When Co3IrSiGe [Pm] is calculated with revPBE, the total magnetic moment per atom is 0.32 Bohr magnetons per atom. When a two-dimensional structure of ZrSnS4 (uniaxially strained in-plane by -1%, normal to a shortest lattice vector) is calculated with DFT (LDA), the electron affinity χ is 6.46 eV. When Hf2GeSiO8 [I-4] (+1.6% equibiaxial strain in (001)) is calculated with DFT-PBEsol, the computed smallest valence-to-conduction band gap at the same k-point is 4.372 eV. When PdSe (palladium(II) selenide) [P4_2/m] is calculated with DFT-PBE, the V/N is 20.5 A^3/atom. Experimentally, PdSe (P42/mbc) has a volume of 19.50 Å³/atom (153 K, diffraction).